Calculated properties

In the lab, BaFe2As2 (I4/mmm) shows a bulk modulus of 65.7 GPa (tetragonal ThCr2Si2-type, 300 K, high-pressure synchrotron powder XRD). At the r²SCAN level, Ba122 (I4/mmm) shows a B_0 of 60 GPa. At the r²SCAN level, Pa₃Ge₂ (P4/mbm) shows a B_0 of 114 GPa. At the r²SCAN level, Li₆MgHf₄Ir₄Sn₅ (I-4) shows a B_0 of 116 GPa. At the r²SCAN level, scandium metaphosphate (Cc) shows a B_0 of 47 GPa.